We ran PBEsol+D3 on zinc-blende BP in #216 and found that its volume is 11.7 A^3/atom. Experimentally, it has a volume of 11.77 Å³/atom (diffraction).